{"formula": "Sc5GaN6", "sg": "P2/m", "xc": "GW (G₀W₀@PBE)", "calculated band gap [eV]": 1.19}
{"formula": "Ba2LaSbO6", "sg": "R-3", "xc": "HSE06@PBE", "calculated band gap [eV]": 5.92}
{"formula": "Co2NiCu2", "sg": "P3m1", "case": "uniaxial strain ∥ [0001]: +1.5%", "xc": "GGA-PBEsol", "calculated band gap [eV]": 0.00}
{"formula": "CdZn3SSe3", "sg": "R3m", "case": "+2% uniaxial strain along [1-100], other dimensions held", "xc": "revTPSS", "calculated band gap [eV]": 1.23}
{"formula": "MgTe3", "sg": "P-42_1m", "xc": "HSE06@PBE", "calculated band gap [eV]": 0.95}
{"formula": "Mg2PtZn", "sg": "P4/mmm", "case": "same cell size and shape as Li2PtZn", "xc": "GGA-PBEsol", "calculated band gap [eV]": 0.00}
{"formula": "Mg4TiSiO8", "sg": "F-43m", "xc": "AM05", "calculated band gap [eV]": 4.69}
{"formula": "InSn", "sg": "Cmme", "measured": "InSn (phase not stated): band gap 0 eV (a metal, no gap)", "xc": "rev-vdW-DF2", "calculated band gap [eV]": 0.00}
{"formula": "HfTi2TaO8", "sg": "Pm", "xc": "HSE06", "calculated band gap [eV]": 0.00}
{"formula": "Si6Ge5C", "sg": "Cm", "case": "+3.6% shear strain between [001] and [010]", "xc": "LDA", "remark": "doubtful: the gap is so narrow that the bands may be crossed or inverted", "calculated band gap [eV]": 0.07}
{"formula": "gamma-gallium selenide", "sg": "R3m", "case": "-1% biaxial strain parallel to (0001)", "measured": "unstrained GaSe (R3m): band gap 2.0 eV", "xc": "optB88-vdW", "calculated band gap [eV]": 0.74}
{"formula": "titanium dioxide", "sg": "P3_221", "measured": "TiO2 (TiO2(B)): band gap 3.0 eV (n-type)", "xc": "r²SCAN", "calculated band gap [eV]": 3.90}
{"formula": "NbWSn2S8", "sg": "Cm", "case": "+3% uniaxial strain along [100], other dimensions held", "xc": "PBE+D3(BJ)", "calculated band gap [eV]": 0.00}
{"formula": "Ga3PAs2", "sg": "I-4m2", "case": "same cell size and shape as Al3PAs2", "xc": "HSE06", "calculated band gap [eV]": 1.74}
{"formula": "BiVSe4", "sg": "P-6m2", "xc": "HSE06", "calculated band gap [eV]": 0.00}
{"formula": "A15 Nb3Pt", "case": "+2% biaxial strain in (001), no Poisson relaxation", "measured": "unstrained Nb3Pt (A15, Pm-3n): band gap 0 eV (a metal, no gap)", "xc": "optB88-vdW", "calculated band gap [eV]": 0.00}
{"formula": "NaBiS2", "sg": "R-3m", "case": "+2.25% biaxial strain in the (0001) plane, other dimensions held", "measured": "NaBiS2 (alloy, Fm-3m): band gap 1.4 eV (nanostructure, optical absorption)", "xc": "GGA-PBEsol", "calculated band gap [eV]": 1.22}
{"formula": "Ta2MoCN2", "sg": "P-6m2", "xc": "GGA-PBEsol", "calculated band gap [eV]": 0.00}
{"formula": "GeSi2", "sg": "P-3m1", "case": "-2% biaxial strain parallel to (0001)", "xc": "GFN1-xTB (tight binding)", "calculated band gap [eV]": 0.21}
{"formula": "ordered GaP0.125As0.875", "sg": "Cm", "case": "+5.4% [001]/[010] shear strain", "xc": "HSE06@PBE", "calculated band gap [eV]": 0.70}
{"formula": "SiO2", "sg": "P6222", "case": "+2.4% biaxial strain in the (0001) plane", "measured": "unstrained SiO2 (phase not stated): band gap 9.0 eV (indirect)", "xc": "HSE06@PBE", "calculated band gap [eV]": 7.37}
{"formula": "HfAsI", "sg": "P3m1", "case": "-2% biaxial strain parallel to (0001)", "xc": "WC", "calculated band gap [eV]": 0.91}
{"formula": "zinc-blende aluminum arsenide", "measured": "band gap 2.17 eV (300 K)", "xc": "GLLB-SC", "calculated band gap [eV]": 2.59}
{"formula": "YReRh2Si2", "sg": "Cmmm", "xc": "SCAN", "calculated band gap [eV]": 0.00}
{"formula": "TiNbC2", "sg": "P4/mmm", "case": "+4.5% biaxial strain parallel to (001)", "xc": "GGA-PBEsol", "calculated band gap [eV]": 0.00}
{"formula": "thortveitite-type In2Ge2O7", "sg": "C2/m", "measured": "band gap 4.43 eV", "xc": "HSE06@PBE", "calculated band gap [eV]": 3.40}
{"formula": "MgHg3Zn2O6", "sg": "P3m1", "xc": "r2SCAN+rVV10", "calculated band gap [eV]": 0.00}
{"formula": "WMo3O12", "sg": "Pm", "case": "+0.75% shear strain between [100] and [001]", "xc": "rev-vdW-DF2", "calculated band gap [eV]": 1.35}
{"formula": "indium(III) chloride", "case": "two-dimensional structure", "xc": "HSE06", "calculated band gap [eV]": 5.49}
{"formula": "hexagonal zinc sulfide", "case": "from an initial WZ structure", "measured": "band gap 3.91 eV (2H, 2 K, gap at Gamma)", "xc": "LDA", "calculated band gap [eV]": 2.45}
{"formula": "Y3InN4", "sg": "Cmmm", "xc": "HSE06", "calculated band gap [eV]": 1.93}
{"formula": "ordered WS1.5Se0.5", "case": "two-dimensional structure", "xc": "HSEsol", "calculated band gap [eV]": 2.37}